compound  symmetry  experimental value  method  remark  E_f [eV atom⁻¹]
MoNbAl6  C2/m  -  DFT-LDA  -  -0.35
W3MoS6Se2  P3m1  -  DFT-LDA  doubtful: it includes the strain energy of another functional's geometry  -0.93
Sc3In2N5  I4/mmm  -  GGA-PBEsol  -  -1.14
beta-MnO2  P42/mnm  formation enthalpy -520 kJ/mol (298 K, Kubaschewski thermochemical tables)  optB86b-vdW  not the ground state; doubtful: it includes the strain energy of another functional's geometry  -1.86
LaSbFe2O6  R32  -  GGA-PBE  doubtful: it includes the strain energy of another functional's geometry  -1.83
HfPtSe4  C2/m  -  PET-MAD-S 1.6 (machine-learned potential)  doubtful: it includes the strain energy of another functional's geometry  -0.89
Hf2MoRu3Si3  Amm2  -  GGA-PBEsol  -  -0.79
Bi2O2S  I4/mmm  -  DFT-LDA  -  -1.25
Bi2Se3  R-3m  formation enthalpy -140.2 kJ/mol (298 K)  LAK  doubtful: it includes the strain energy of another functional's geometry  0.27
Tl2Te5  I4/m  -  GGA-PBE  -  -0.04
ZrNbZn2  Amm2  -  r²SCAN  -  -0.11
InGa5As6  R3  -  GGA-PBEsol  -  -0.28